When C3H12InN (R3m, #160) (at 3 GPa) is calculated with PET-MAD-S 1.6+D3(BJ) (machine-learned potential), the atomic volume is 8.7 Å³ per atom. We ran GGA-PBEsol on TiMo5NiPt (Pmm2, #25) and found that its atomic volume is 14.7 Å³ per atom. We ran MACE-MPA-0 (machine-learned potential) on Au2AsBi (I-42d) and found that its atomic volume is 25.3 Å³ per atom. We ran LDA on Mo2Mn (I4/mmm, #139) (remark: not the ground state) and found that its atomic volume is 13.5 Å³ per atom. We ran HSE06 on chalcopyrite CdSnP2 and found that its atomic volume is 25.5 Å³ per atom. When WSBr4 (P-1, #2) (at 2 GPa) is calculated with PET-OMAD-S+D3(BJ) (machine-learned potential), the atomic volume is 23.8 Å³ per atom. Experiment gives WSBr4 (P21/c) at ambient pressure a volume of 29.21 Å³/atom (diffraction). We ran GGA-PBEsol on mitrofanovite Pt3Te4 (R-3m) (at 1 GPa) and found that its atomic volume is 22.8 Å³ per atom. Experiment gives Pt3Te4 (R-3m) at ambient pressure a volume of 23.21 Å³/atom (diffraction). We ran MEAM (force field) on MnFe (Cmmm, #65) (-2.4% biaxial strain in the (010) plane) and found that its atomic volume is 11.9 Å³ per atom. We ran PET-MAD-S 1.6 (machine-learned potential) on Sc6Sn2As (P-62m, #189) and found that its atomic volume is 22.3 Å³ per atom. When Sr4PdAu3 (Pmm2) (+1.5% uniaxial strain along [001]) is calculated with GGA-PBEsol, the atomic volume is 28.2 Å³ per atom. When Sr4ZnCdPb4O2S12 (P-4, #81) is calculated with HSE12s, the atomic volume is 26.3 Å³ per atom. When HfNi2Ru4Zn (Amm2, #38) (-0.75% biaxial strain in the (001) plane) is calculated with PET-OMAD-S (machine-learned potential), the atomic volume is 13.4 Å³ per atom. When NiCu6Al (P4/mmm, #123) is calculated with EAM (force field), the atomic volume is 12.3 Å³ per atom. We ran PET-OMat-S (machine-learned potential) on Ti3Cu4 (I4/mmm, #139) (+0.75% uniaxial strain along [110]) and found that its atomic volume is 14.0 Å³ per atom. In the lab, unstrained Ti3Cu4 (I4/mmm) shows a volume of 13.86 Å³/atom (diffraction). We ran rVV10 on C10H24P2O4 (C2/m) (at 2 GPa) and found that its atomic volume is 8.3 Å³ per atom. We ran r²SCAN on Zr5In2N3 (R-3m) and found that its atomic volume is 16.4 Å³ per atom. When CrRu2MgZn (Pmmn, #59) (+1.5% biaxial strain in the (100) plane) is calculated with r²SCAN, the atomic volume is 14.2 Å³ per atom. We ran GGA-PBEsol on zincblende ZnPo and found that its atomic volume is 31.0 Å³ per atom. Experiment gives it a volume of 31.39 Å³/atom (diffraction). We ran SevenNet-l3i5 (machine-learned potential) on Cs2LiFeCl6 (Fm-3m, #225) (remark: not the ground state) and found that its atomic volume is 27.2 Å³ per atom. When In3GaPAs3 (P3m1, #156) is calculated with GGA-PBEsol, the atomic volume is 26.1 Å³ per atom. When Ge4SSe2Te (P4/mmm, #123) is calculated with r²SCAN, the atomic volume is 22.8 Å³ per atom. When Rb2ReCl6 (Fm-3m, #225) is calculated with HSE06, the atomic volume is 29.3 Å³ per atom. When VCrO2 (R-3m) is calculated with r²SCAN (remark: not the ground state; doubtful: it relaxed to a cell whose proportions differ from the given one's by over 8%), the atomic volume is 11.9 Å³ per atom. We ran HSE06 on NaMoIn2F6 (Fm-3m, #225) and found that its atomic volume is 16.4 Å³ per atom. We ran MACE-MPA-0 (machine-learned potential) on SrSbS4 (P-1, #2) (-1.5% biaxial strain in the (001) plane) and found that its atomic volume is 26.4 Å³ per atom. We ran HISS+SOC on V3Ta2Al (P4/mmm, #123) (remark: doubtful: the run may have ended in a false, metastable or unconverged electronic or spin state) and found that its atomic volume is 15.3 Å³ per atom. When C4H5BrClN3 (P-1, #2) (+4.5% biaxial strain in the (001) plane) is calculated with r2SCAN+rVV10, the atomic volume is 12.2 Å³ per atom. In experiments on unstrained C4H5BrClN3 (P-1), the volume is 11.97 Å³/atom (158 K, diffraction). When MgPb3S3Se (R3m, #160) is calculated with r²SCAN, the atomic volume is 25.0 Å³ per atom. When PtPd7 (Cmmm) (+1.5% uniaxial strain along [001]) is calculated with PET-MAD-S 1.6 (machine-learned potential), the atomic volume is 15.0 Å³ per atom. We ran optPBE-vdW on C18H19I2FeN6O3S2 (Cc) (remark: doubtful) and found that its atomic volume is 12.0 Å³ per atom. We ran rSCAN on HgSe2 (Fm-3m) and found that its atomic volume is 25.6 Å³ per atom. We ran GGA-PBEsol on RhAg2Cu3 (P3m1, #156) and found that its atomic volume is 13.6 Å³ per atom.